First-principles data

bct elemental tin (space group #139) / RPBE (remark: doubtful: it includes the strain energy of another functional's geometry) / energy relative to the β-Sn phase: 43.37 meV per atom
Pb2SSe (space group Pmm2) / PET-MAD-S 1.6 (machine-learned potential) / relative energy vs. the R-3m polymorph: 6.67 meV per atom
CsCl-type LaAg (space group #221) / PET-MAD-S 1.6 (machine-learned potential) / Voigt–Reuss–Hill shear modulus: 8.32 GPa / VRH Young's modulus: 23.67 GPa / elastic modulus C11: 55.03 GPa / elastic modulus C12: 49.35 GPa / elastic modulus C44: 16.44 GPa / ν_VRH: 0.423; vs observed: C11 60.3 GPa (270 K, elastic constant measurement), C12 43.2 GPa (270 K, elastic constant measurement), C44 20.9 GPa (270 K, elastic constant measurement)
Cd2AsBr (space group #156) / PBEsol / heat of formation: -0.31 eV atom⁻¹
V9Au2Al (space group Pmmm) / PBE / cell parameter a: 4.842 Å / unit-cell edge length b: 4.854 Å / lattice constant c: 14.54 Å
TiWMo2Si8 (space group I-4m2) / PET-OMAD-S (machine-learned potential) / lowest optical phonon frequency at Γ (imaginary shown as negative): 158.2 cm^-1
Mn3Ir (space group #194) / r2SCAN+rVV10 / density of states within about 0.2 eV of the Fermi energy: 1.028 states/eV per atom
nickel(II) orthosilicate spinel, no spin / PBE+U (remark: doubtful: it includes the strain energy of another functional's geometry) / relative energy E_rel (FM-initialized state taken as zero): 2916 meV per Ni atom